Calculations on manganese(II) sulfide (MnS) in P63/mmc with SevenNet-0 (machine-learned potential) yield a volume of 16.9 Å³ per atom. When MnS (F-43m) is measured, the volume is 21.95 Å³/atom (diffraction). With PBE, we obtain for GaBNSb in R3m (pressure: 6 GPa) a volume of 14.9 Å³ per atom. Calculations on LiCoOSe in R3m (pressure: 6 GPa) with PET-OMat-S (machine-learned potential) yield a volume of 11.7 Å³ per atom. With MACE-MPA-0 (machine-learned potential), we obtain for Lu2TaNbO8 in P2 (-1.2% (010) biaxial strain) a volume of 12.1 Å³ per atom. With PBEsol+D3(BJ), we obtain for B2 cesium iodide a volume of 42.6 Å³ per atom. In the lab, CsI (Pm-3m) shows a volume of 47.62 Å³/atom (diffraction). Calculations on YSc2N3 in P4/mmm with PET-MAD-S 1.6 (machine-learned potential) yield a volume of 12.5 Å³ per atom. With SevenNet-l3i5 (machine-learned potential), we obtain for Ca2SnTeO6 in C2/m a volume of 13.7 Å³ per atom. Calculations on YSi2TaO8 in I-4m2 with LDA yield a volume of 10.8 Å³ per atom. Calculations on MoAsBr in R3m (pressure: 1 GPa) with PBE+D3(BJ) yield a volume of 19.4 Å³ per atom. With MACE-MPA-0 (machine-learned potential), we obtain for Ba2TiRuO6 in P4/mmm a volume of 13.3 Å³ per atom. With PBEsol, we obtain for InS in Fm-3m a volume of 21.8 Å³ per atom. When InS (Pnnm) is measured, the volume is 23.29 Å³/atom (diffraction). With Tersoff (force field), we obtain for 14H-silicon carbide (+2% (0001) biaxial strain) a volume of 10.5 Å³ per atom. In experiments on unstrained SiC (P3m1), the volume is 10.35 Å³/atom (diffraction). With PBEsol, we obtain for AuSbAsBr in R3m a volume of 24.5 Å³ per atom. With PET-MAD-S 1.6 (machine-learned potential), we obtain for Pb6S5Se in Amm2 (pressure: 1 GPa) a volume of 26.6 Å³ per atom. With PBE, we obtain for Pt2NiGe2 in Amm2 (at 7.5 GPa) a volume of 14.9 Å³ per atom. With SevenNet-l3i5 (machine-learned potential), we obtain for MnFe2Pt4Co5 in Pmmm a volume of 12.7 Å³ per atom. With SevenNet-l3i5 (machine-learned potential), we obtain for ZrTaW2N4 in P2/m (pressure: 2.5 GPa) (remark: doubtful: it relaxed to a cell whose proportions differ from the given one's by over 8%) a volume of 10.8 Å³ per atom. With PBE, we obtain for half-Heusler LiInSn a volume of 26.0 Å³ per atom. Experiment gives it a volume of 24.80 Å³/atom (diffraction). With GFN1-xTB (tight binding), we obtain for Ga7AlN8 in P3m1 a volume of 12.9 Å³ per atom. With PET-OMat-S (machine-learned potential), we obtain for Pd3Ge2 in P-6m2 a volume of 16.9 Å³ per atom. Calculations on HfTi5N6 in C2/m (+0.8% (010) biaxial strain) with LDA yield a volume of 9.6 Å³ per atom. With LDA, we obtain for TaCo2 in Fd-3m a volume of 11.9 Å³ per atom. Experimentally, it has a volume of 12.59 Å³/atom (diffraction). Calculations on Au2PTe3I2 in Pm with PBE yield a volume of 30.6 Å³ per atom. Calculations on Fe3CoPt3Ni5 in Pmm2 with SevenNet-l3i5 (machine-learned potential) yield a volume of 12.5 Å³ per atom. With LDA, we obtain for Li2HfF6 in P-31m a volume of 10.2 Å³ per atom. In the lab, it shows a volume of 11.06 Å³/atom (293 K, diffraction). Calculations on cesium hexaiodostannate (Cs2SnI6) in Fm-3m (-1% (001) biaxial strain) with r2SCAN yield a volume of 45.7 Å³ per atom. In experiments on unstrained Cs2SnI6 (Fm-3m), the volume is 43.67 Å³/atom (293 K, diffraction). Calculations on rock-salt GeC in Fm-3m with PBEsol yield a volume of 10.2 Å³ per atom. With PET-MAD-S 1.6 (machine-learned potential), we obtain for GeSi2N4 in Pm (+2% biaxial strain in the (001) plane) a volume of 11.3 Å³ per atom. With PET-OMAD-S+D3(BJ) (machine-learned potential), we obtain for InGaSe2 in R3m (uniaxial strain ∥ [1-100]: +3%) a volume of 25.3 Å³ per atom. With RPBE, we obtain for orthorhombic tridymite (silica) in C2221 a volume of 15.1 Å³ per atom. In the lab, it shows a volume of 15.08 Å³/atom (diffraction). With revPBE+D3(BJ), we obtain for cubic rubidium lead bromide a volume of 41.7 Å³ per atom. Calculations on TiTaNbN3 in Imm2 with LDA yield a volume of 10.0 Å³ per atom.